1. GaAlSe3 (R-3): GGA-PBEsol lowest Γ-point phonon frequency excluding acoustic modes (imaginary reported as negative) 62.82 1/cm
2. Ga2CCl2 (P-3m1): r²SCAN+rVV10 lowest Γ-point phonon frequency excluding acoustic modes (imaginary reported as negative) 69.37 1/cm
3. SnCdSSe, freestanding sheet, biaxial in-plane strain ε = -1.6%: GGA-PBEsol lowest Γ-point phonon frequency excluding acoustic modes (imaginary reported as negative) 57.66 1/cm
4. 3R-MoS2 (R3m), +2.25% biaxial strain in the (0001) plane, other dimensions held: PBE+D3(BJ) lowest Γ-point phonon frequency excluding acoustic modes (imaginary reported as negative) 278.5 1/cm
5. TiTaSiGe (Pmmm): PET-OMat-S (machine-learned potential) lowest Γ-point phonon frequency excluding acoustic modes (imaginary reported as negative) -35.36 1/cm
6. ZnTe (F-43m), +2.4% biaxial strain in the (001) plane: PET-OMat-S (machine-learned potential) lowest Γ-point phonon frequency excluding acoustic modes (imaginary reported as negative) 160.1 1/cm
7. ordered WS0.5Se0.5Te (P3m1), biaxial ε_∥ = -1.5%, (0001) plane: rev-vdW-DF2 lowest Γ-point phonon frequency excluding acoustic modes (imaginary reported as negative) 23.05 1/cm
8. CaMg7Sn4 (P-43m): GGA-PBE lowest Γ-point phonon frequency excluding acoustic modes (imaginary reported as negative) 56.08 1/cm
9. BaTiO3 (Amm2), -2.4% biaxial strain in the (001) plane, other dimensions held: GGA-PBEsol lowest Γ-point phonon frequency excluding acoustic modes (imaginary reported as negative) 180.7 1/cm, orientationally averaged electronic relative permittivity ε_r,∞ 6.249, direction-averaged n(0) 2.500 [expt.: unstrained BaTiO3 (orthorhombic, Amm2): refractive index = 2.395 (at 589 nm, least principal value); unstrained BaTiO3 (tetragonal perovskite, P4mm): electronic permittivity = 5.3 (single crystal, ellipsometry)]
10. L12 Ni3Si: GGA-PBEsol lowest Γ-point phonon frequency excluding acoustic modes (imaginary reported as negative) 209.3 1/cm
11. Hf3Co4Ni2Si6 (Fmmm): PET-OMat-S (machine-learned potential) lowest Γ-point phonon frequency excluding acoustic modes (imaginary reported as negative) 87.13 1/cm
12. Mg2HgSeTe2 (I-4m2): PET-MAD-S 1.6 (machine-learned potential) lowest Γ-point phonon frequency excluding acoustic modes (imaginary reported as negative) 29.76 1/cm
13. CoSnSb2 (R3m): PET-OMat-S (machine-learned potential) lowest Γ-point phonon frequency excluding acoustic modes (imaginary reported as negative) 29.82 1/cm
14. ordered Si0.5Ge0.5 (I-4m2), +3% axial strain in the [110] direction: GFN1-xTB (tight binding) lowest Γ-point phonon frequency excluding acoustic modes (imaginary reported as negative) 73.66 1/cm
15. K4Sb3 (Cmcm): PET-OMat-S (machine-learned potential) lowest Γ-point phonon frequency excluding acoustic modes (imaginary reported as negative) 32.41 1/cm
16. YNiBi (F-43m), on the lattice of YPtBi: GGA-PBE lowest Γ-point phonon frequency excluding acoustic modes (imaginary reported as negative) 106.8 1/cm
17. ordered YSc2.5Al0.5N4 (C222): PET-OMat-S (machine-learned potential) lowest Γ-point phonon frequency excluding acoustic modes (imaginary reported as negative) -75.66 1/cm
18. ThCr2Si2-type YIr2Si2, 6 GPa: SevenNet-0 (machine-learned potential) lowest Γ-point phonon frequency excluding acoustic modes (imaginary reported as negative) 101.2 1/cm
19. ordered NaTa0.5Nb0.5O3 (Fm-3m), 12 GPa: PET-MAD-S 1.6+D3(BJ) (machine-learned potential) lowest Γ-point phonon frequency excluding acoustic modes (imaginary reported as negative) -196.5 1/cm
20. cristobalite-type GeO2 (P41212), biaxial ε_∥ = -1.2%, (001) plane: PET-OMat-S (machine-learned potential) lowest Γ-point phonon frequency excluding acoustic modes (imaginary reported as negative) 52.66 1/cm
21. ordered W0.5Mo0.5Se2 (Pmmn), +1% axial strain in the [010] direction: GFN1-xTB (tight binding) lowest Γ-point phonon frequency excluding acoustic modes (imaginary reported as negative) 19.02 1/cm
22. rutile NiF2 (P42/mnm), biaxial ε_∥ = +2%, (001) plane: DFT-LDA (remark: doubtful) lowest Γ-point phonon frequency excluding acoustic modes (imaginary reported as negative) 121.9 1/cm
23. TiSiC2 (R3m), biaxial ε_∥ = +1.5%, (0001) plane: PET-OMat-S+D3(BJ) (machine-learned potential) lowest Γ-point phonon frequency excluding acoustic modes (imaginary reported as negative) 157.3 1/cm
24. Cu2ScGaO4 (P-3m1): vdW-DF-C09 lowest Γ-point phonon frequency excluding acoustic modes (imaginary reported as negative) 43.41 1/cm
25. 2H delafossite CuInO2, biaxial ε_∥ = -3.6%, (0001) plane: GGA-PBEsol lowest Γ-point phonon frequency excluding acoustic modes (imaginary reported as negative) 36.78 1/cm
26. CsRbTiBr3I3 (C2): PET-OMAD-S (machine-learned potential) lowest Γ-point phonon frequency excluding acoustic modes (imaginary reported as negative) 11.80 1/cm
27. ordered Sr0.5Ca0.5RuO3 (P4/mmm): CHGNet 0.3.0 (machine-learned potential) lowest Γ-point phonon frequency excluding acoustic modes (imaginary reported as negative) -214.2 1/cm
28. CeOCl (P4/nmm): GGA-PBE lowest Γ-point phonon frequency excluding acoustic modes (imaginary reported as negative) 102.3 1/cm
29. SnO2 (P3221): GGA-PBE (remark: doubtful) lowest Γ-point phonon frequency excluding acoustic modes (imaginary reported as negative) 94.18 1/cm
30. BeZnSeTe (P3m1): GGA-PBE lowest Γ-point phonon frequency excluding acoustic modes (imaginary reported as negative) 62.48 1/cm
31. TaNbGe (P3m1): GGA-PBE lowest Γ-point phonon frequency excluding acoustic modes (imaginary reported as negative) 127.0 1/cm
32. Zr2Nb2WRe (C2/m): GGA-PBEsol lowest Γ-point phonon frequency excluding acoustic modes (imaginary reported as negative) 123.5 1/cm